crystal & symmetry & theory & unit-cell parameter a [Å] & cell length b [Å] & c-axis length [Å] & lab value \\
\hline
CsTmZnTe3 & Cmcm & r2SCAN0 & 4.376 & 17.062 & 11.576 & a = 4.347, b = 16.712, c = 11.516 Å (153 K, diffraction, on the paper's own axes) \\